DFT (r2SCAN) gives a random mixed crystal of SrRu0.75Zr0.25O3 (space group Pnma) a cell volume per atom of 12.6 Å^3/atom.

DFT (r2SCAN) predicts that Ca4Ti4O11 (space group P1) has a cell volume per atom of 11.9 Å^3/atom.

DFT (r2SCAN) gives a random mixed crystal of Y0.625Sc0.375AlO3 (space group Pnma) a cell volume per atom of 9.9 Å^3/atom.

DFT (r2SCAN) gives Y2B3C2 (space group Cmmm) a cell volume per atom of 12.1 Å^3/atom. In the lab, Y2B3C2 (Cmmm) shows a volume of 12.16 Å³/atom (diffraction).

DFT (r2SCAN) gives a random mixed crystal of Sc2S1.5Se1.5 (space group Fddd) a cell volume per atom of 22.8 Å^3/atom.

r2SCAN+U gives Ba3Mo2O2(PO4)4 (space group P-1) a cell volume per atom of 14.6 Å^3/atom.

DFT (r2SCAN) gives a random mixed crystal of Nb3Te0.5Pb0.5 (space group Pm-3n) a cell volume per atom of 18.7 Å^3/atom.

r2SCAN+rVV10 gives CoPd2Te6 (space group C2/m) a cell volume per atom of 23.9 Å^3/atom.

DFT (r2SCAN) gives V2B3 (space group Cmcm) a cell volume per atom of 8.2 Å^3/atom. When V2B3 (Cmcm) is measured, the volume is 8.41 Å³/atom (diffraction).

r2SCAN+rVV10 gives C8H6Cl2HgN4 (space group P2/c) a cell volume per atom of 11.6 Å^3/atom.

DFT (r2SCAN) predicts that a random mixed crystal of BaSrSiO4 (space group Pnma) (remark: The cell didn't keep the structure that is given, since the atoms of one kind of site moved 0.28 Å together, so its values are those of a distorted form) has a cell volume per atom of 15.1 Å^3/atom.

DFT (r2SCAN) gives a random mixed crystal of Ti0.25Ru0.75O2 (space group P42/mnm) a cell volume per atom of 10.5 Å^3/atom.